Compound & Symmetry & Theory & Heat of formation [eV per atom] & observed \\
\hline
KCo₄Al₂As₂ & No. 123 & r2SCAN meta-GGA & -0.33 & - \\
KIr₂O₄ & No. 59 & r2SCAN meta-GGA & -1.03 & - \\
RbIn₃As₂Te₂ & No. 119 & r²SCAN+rVV10 & -0.60 & - \\
Cr₄V₁₆AsTe₁₅ & No. 6 & r2SCAN meta-GGA & -0.46 & - \\
VTeO4F & P21 & r²SCAN+rVV10 & -2.00 & - \\
Sm₆WMo₅O₁₈ & No. 4 & r²SCAN+U & -2.91 & - \\
KPb₂BiSe₄ & No. 12 & r²SCAN+rVV10 & -0.79 & - \\
PtCu & No. 227 & r2SCAN meta-GGA & -0.17 & - \\
(CO₂)(TeF₆) & No. 148 & r²SCAN+rVV10 & -1.98 & - \\
Tl2TaO4 & I4/mmm & r2SCAN meta-GGA & -1.82 & - \\
germanium disulphide & No. 137 & r²SCAN+rVV10 & -0.38 & GeS2 (P21/c): formation enthalpy = -0.431 eV per atom (at 298 K, by fluorine bomb calorimetry) \\
Ga5TiO9F & C2/m & rev-vdW-DF2 & -2.21 & - \\